First-principles data

AlCu<sub>2</sub>GaSe<sub>4</sub> (space group Aem2) by r2SCAN meta-GGA → density 5.131 g/cm³, mean distance to the nearest neighbour 2.383 Å, lattice constant a 7.918 Å, lattice constant b 7.935 Å, lattice constant c 11.12 Å, mean distance from the Ga site to its 4 nearest neighbours 2.448 Å
C10H6Te2 (space group P-1) by M05-2X → calculated band gap 5.11 eV
Co<sub>2</sub>Si<sub>2</sub>Y (space group I4/mmm) by MS0 → density of states within about 0.4 eV of the Fermi level 0.359 states/eV per atom
CdZn3S2Se2 (space group Cmm2), on the lattice of PbZn3S2Se2 by HSE06 hybrid DFT → calculated smallest direct gap 1.795 eV, hole mass (harmonic mean over directions) 0.401 m_e
Bi<sub>2</sub>Ga<sub>4</sub>SSe (space group I-4m2) by r2SCAN+D3(BJ) → calculated band gap 0.00 eV
GeS (space group Pmma) by HSE06+D3(BJ) → calculated smallest direct gap 0.906 eV [experiment: GeS (Pnma): smallest direct gap 1.6 eV (single crystal, room-temperature absorption)]
CoIr3 (space group Pm-3m) by PBEsol+SOC → density of states within about 0.2 eV of the Fermi level 1.374 states/eV per atom, mean Fermi velocity 3.722 10⁵ m/s
CaLaIrPt (space group Amm2) by PET-OMat-S (machine-learned potential) → volume 23.9 Å³ per atom